Crystal, Space group, Case, Functional, Result, expt.
LiNbRuGe, "F-43m, no. 216", -, GAM, volume 14.1 Å³/atom, -
Ir6Al5Si, "Cmmm, no. 65", -, SevenNet-l3i5 (machine-learned potential), volume 13.7 Å³/atom, -
Pt5Al6, Immm, -, DFT (PBEsol), volume 15.0 Å³/atom, -
Pt3Al, Pm-3m, "+1.6% biaxial strain in the (110) plane, other dimensions held", hybrid DFT (HSE06), "density of states within about 0.2 eV of the Fermi level 0.517 states/eV per atom; mean Fermi velocity 5.254 10⁵ m/s; energy relative to the unstrained cell 12.38 meV/atom; mean in-plane stress, positive in tension 8.295 GPa", -
NiAs-type CrS, -, on the lattice of NbS, PET-OMat-S (machine-learned potential), bulk modulus 10 GPa, -
EuSe2, "P4/nmm, no. 129", on the lattice of LaSe2, DFT (PBEsol), net magnetic moment 2.11 μB/atom, "unstrained EuSe2 (tetragonal, I4/mcm): saturation moment per atom 2.333 μB (single crystal, in a saturating field, 2 K, isothermal magnetisation)"
CuRhNi2Al2, Amm2, -, v2-sregTM, density of states within about 0.2 eV of the Fermi level 0.481 states/eV per atom, -
MnFe3Co2Pt4, Pmm2, on the lattice of MnFe3Co2Ni4, hybrid DFT (HSE06), net magnetic moment 1.87 μB/atom, -
Mn2GeSe4, "I-42m, no. 121", -1.6% uniaxial strain along [001], DFT (PBEsol), mean electron effective mass 0.85 m_e, -
Hf2NbIn, Cmcm, -, PET-OMat-S (machine-learned potential), bulk modulus 115 GPa, -
Ag5Pd5Sn2, "Pmmm, no. 47", -, DFT (LDA), density of states within about 0.4 eV of the Fermi level 0.360 states/eV per atom, -
AuHg2GaTe4, "I-42m, no. 121", -, DFT (PBEsol), formation energy -0.16 eV/atom, -
Al3GaBP5, "Cm, no. 8", -1% uniaxial strain along [001], PET-OMat-S+D3(BJ) (machine-learned potential), volume 18.2 Å³/atom, -
Ca3YNP2, "Immm, no. 71", on the lattice of Ca3LaNP2, DFT (PBEsol), calculated band gap 0.61 eV, -
ordered Al2.5Ga1.5N3Sb, "Cm, no. 8", -, DFT (PBEsol), formation energy -0.43 eV/atom, -
NbV4Pd5, P4/mmm, -, DFT (r2SCAN), volume 14.4 Å³/atom, -